Computed values

SbBr3 in P-1 (at 4 GPa) was studied in PBEsol+D3(BJ) (remark: without LO-TO splitting), where its ω_max(Γ) equals 227 1/cm.
Within SevenNet-l3i5 (machine-learned potential), Cs₂AgPbF₆ in Fm-3m, no. 225 (remark: without LO-TO splitting) is found to have an ω_max(Γ) of 237 1/cm.
Within vdW-DF-cx, Sr₂TeI₂ in P-3m1, no. 164 (+1% isotropic strain within the (0001) plane) (remark: without LO-TO splitting) is found to have an ω_max(Γ) of 155 1/cm.
ZnHgSTe in Pmm2, no. 25 was studied in r²SCAN (remark: without LO-TO splitting), where its ω_max(Γ) equals 268 1/cm.
PbSiGe2 in C2/m (+3% uniaxial strain along [010], other dimensions held) was studied in r²SCAN (remark: without LO-TO splitting), where its ω_max(Γ) equals 363 1/cm.
Within r²SCAN, TiSi₂C₃ in P3m1, no. 156 (remark: without LO-TO splitting) is found to have an ω_max(Γ) of 834 1/cm.
Within PBEsol, HfIrSn in F-43m (remark: without LO-TO splitting) is found to have an ω_max(Γ) of 158 1/cm.
ilmenite-type MgGeO₃ (uniaxial [0001] strain of -3%, laterally clamped) was studied in PBEsol (remark: without LO-TO splitting), where its ω_max(Γ) equals 715 1/cm. As measured, unstrained MgGeO3 (R-3) has a highest zone-centre phonon of 719 cm⁻¹ (powder, 293 K, Raman spectroscopy).
Cd5SSeTe3 in R3m (+1.6% uniaxial strain along [0001], other dimensions held) was studied in PET-OMAD-S (machine-learned potential) (remark: without LO-TO splitting), where its ω_max(Γ) equals 260 1/cm.
ScCd₂ in P6/mmm, no. 191 (keeping the ScZn₂ lattice) was studied in PET-MAD-S 1.6 (machine-learned potential) (remark: without LO-TO splitting), where its ω_max(Γ) equals 291 1/cm.
Within MACE-MPA-0 (machine-learned potential), BaSrSb2As2 in Pm (remark: without LO-TO splitting) is found to have an ω_max(Γ) of 143 1/cm.
Within HSE06, IrGe in P2₁3, no. 198 (remark: without LO-TO splitting) is found to have an ω_max(Γ) of 228 1/cm.
Within rVV10, Ta3S2 in I4/mmm (remark: without LO-TO splitting) is found to have an ω_max(Γ) of 294 1/cm.
YHfNbO₆ in P-31c, no. 163 (keeping the LaHfNbO₆ lattice) was studied in PBEsol (remark: without LO-TO splitting), where its ω_max(Γ) equals 667 1/cm.
Within PBEsol, MgSF in C2/m, no. 12 (remark: without LO-TO splitting) is found to have an ω_max(Γ) of 514 1/cm.
Within r²SCAN, NiCuAg₃ in Cm, no. 8 (at 8 GPa) (remark: without LO-TO splitting) is found to have an ω_max(Γ) of 221 1/cm.
Sc₂Pd₂CuAu in Amm2, no. 38 was studied in PET-MAD-S 1.6 (machine-learned potential) (remark: without LO-TO splitting), where its ω_max(Γ) equals 249 1/cm.
ZnBiInS4 in Imma was studied in r²SCAN (remark: without LO-TO splitting), where its ω_max(Γ) equals 339 1/cm.
Hf₂Mo in Cmcm, no. 63 (-1% uniaxial deformation along [010]) was studied in PBEsol (remark: without LO-TO splitting), where its ω_max(Γ) equals 187 1/cm.
Within r²SCAN, KLu₂NbO₆ in C2/m, no. 12 (remark: without LO-TO splitting) is found to have an ω_max(Γ) of 800 1/cm.
Within HSE06, Sr₂IrCd in Cm, no. 8 (+0.75% isotropic strain within the (001) plane) (remark: without LO-TO splitting) is found to have an ω_max(Γ) of 166 1/cm.
Ba₂HfS₂Te₂ in I4/mmm, no. 139 was studied in PBEsol (remark: without LO-TO splitting), where its ω_max(Γ) equals 330 1/cm.
CaLaPdCu in F-43m, no. 216 was studied in PET-OMAD-S (machine-learned potential) (remark: without LO-TO splitting), where its ω_max(Γ) equals 176 1/cm.
Cs₂NaAsCl₆ in Fm-3m, no. 225 was studied in PBEsol (remark: without LO-TO splitting), where its ω_max(Γ) equals 278 1/cm.